Computed values

InAl3P4 (space group Pm)
functional: HSE06
computed maximum bandgap in the neighbourhood of the Fermi energy: 2.270 eV
computed energy gap between occupied and unoccupied states: 2.270 eV

monoclinic Li2MgZrSeS3 (space group Pm)
functional: PET-MAD-S 1.6 (machine-learned potential)
K0: 52 GPa

(11-20)-oriented rhombohedral Y2SnN surface (space group R-3m), 3.5 Å film
functional: mBEEF
DOS within ~0.2 eV of EF: 0.472 states/eV per atom

triclinic ordered GaAs0.5Sb0.5 (space group P1), germanium dopant on a gallium site (Ge(Ga)) (site 8 of 8), 1 in 16
functional: PBEsol
remark: doubtful
energy of substitution: 0.95 eV

monoclinic ordered Si3.5Ge2.5C (space group C2)
functional: PBEsol
K0: 106 GPa

orthorhombic WRh2Co (space group Ama2)
functional: PET-OMat-S (machine-learned potential)
K0: 267 GPa

Ag2CuIn4 (space group C2/m), (110) surface, 8.1 Å film
functional: HSE06
work function Φ: 3.97 eV

triclinic W2TiMoTe8 (space group P1), bismuth dopant on a molybdenum site (Bi(Mo)), 1 in 4
functional: HSE06
DOS within ~0.4 eV of EF: 0.311 states/eV per atom

rhombohedral SbScO3 (space group R3m)
functional: SevenNet-l3i5+D3(BJ) (machine-learned potential)
shear modulus (VRH average): 33.09 GPa
VRH Young's modulus: 87.80 GPa
single-crystal elastic constant C11: 168.5 GPa
single-crystal elastic constant C12: 90.37 GPa
single-crystal elastic constant C13: 42.86 GPa
single-crystal elastic constant C33: 108.5 GPa

Sc2NiAs, (010)-cut slab, about 9 Å thick (on the ordered crystal's own axes), with Au for the outermost Ni
functional: HSE06
magnetic moment per atom: 0.10 μ_B/atom

orthorhombic ordered Sn0.4375Si0.5625 (space group Pmm2), indium dopant on a tin site (In(Sn)) (site 6 of 7), 1 in 14
functional: r2SCAN
energy of substitution: 0.03 eV

In2AlTe4 (space group I-42m)
functional: PBEsol
a-axis lattice constant: 6.941 Å
lattice constant c: 9.846 Å
density: 5.370 g/cm3
mean NN distance: 2.704 Å
smallest interatomic separation: 2.631 Å

monoclinic Sc2Zr3C4 (space group C2/m), hafnium dopant on a zirconium site (Hf(Zr)) (6-fold site), 1 in 9
functional: PET-OMat-S (machine-learned potential)
energy of substitution: -0.16 eV

(11-20)-oriented rhombohedral KTaO3 surface (space group R-3), 10.9 Å film
functional: HSE06
computed minimum direct energy gap: 6.010 eV
experiment: bulk KTaO3 (Pm-3m): smallest direct gap 4.15 eV (295 K, spectroscopic ellipsometry)

rhombohedral CaNbO3 (space group R3c)
functional: r2SCAN
atomic volume: 12.4 A^3/atom

Al3In2P3Sb2 (space group Imm2)
functional: PBEsol
conduction-band effective mass: 0.11 m_0